DFT results

Measurements on Pd (Fm-3m) at ambient pressure find a volume of 14.71 Å³/atom (diffraction). r2SCAN gives fcc Pd (under 4 GPa pressure) a volume of 14.6 Å³/atom.
Experimentally, LaZn (Pm-3m) has a volume of 26.37 Å³/atom (diffraction). PBE gives LaZn in Pm$\bar{3}$m, #221 a volume of 26.6 Å³/atom.
PBEsol gives AlRu$_3$ in Immm, #71 a volume of 13.3 Å³/atom.
Measurements on AlLaO3 (R-3c) at ambient pressure find a volume of 10.85 Å³/atom (diffraction). PET-MAD-S 1.6 (machine-learned potential) gives rhombohedral perovskite AlLaO$_3$ (under 8 GPa pressure) a volume of 10.4 Å³/atom.
Measurements on In (I4/mmm) find a volume of 25.49 Å³/atom (diffraction). PBE predicts that In in Cmce, #64 has a volume of 29.8 Å³/atom.
LDA gives LiTlSe2 in I-42d a volume of 25.7 Å³/atom.
Experiment gives SnTe (Fm-3m) a volume of 31.11 Å³/atom (diffraction). PBEsol predicts that rocksalt SnTe in Fm$\bar{3}$m, #225 has a volume of 31.0 Å³/atom.
In the lab, Ag2F (P-3m1) shows a volume of 14.56 Å³/atom (diffraction). PBEsol predicts that silver subfluoride (Ag2F) in P-3m1 has a volume of 14.4 Å³/atom.
PBEsol predicts that AsFeNb in F$\bar{4}$3m, #216 has a volume of 14.9 Å³/atom.
PET-OMAD-S (machine-learned potential) gives BeS$_2$Zn in P3m1, #156 (uniaxial [0001] strain of +1%) a volume of 16.8 Å³/atom.
In experiments on unstrained AlCuO2 (R-3m), the volume is 10.04 Å³/atom (diffraction). PBEsol+D3 predicts that delafossite AlCuO$_2$ in R$\bar{3}$m, #166 (-0.5% (0001) biaxial strain) has a volume of 9.7 Å³/atom.
In the lab, unstrained LaC2 (I4/mmm) shows a volume of 16.95 Å³/atom (diffraction). r2SCAN+SOC predicts that tetragonal LaC2 in I4/mmm (+1.2% biaxial strain in the (001) plane) has a volume of 17.5 Å³/atom.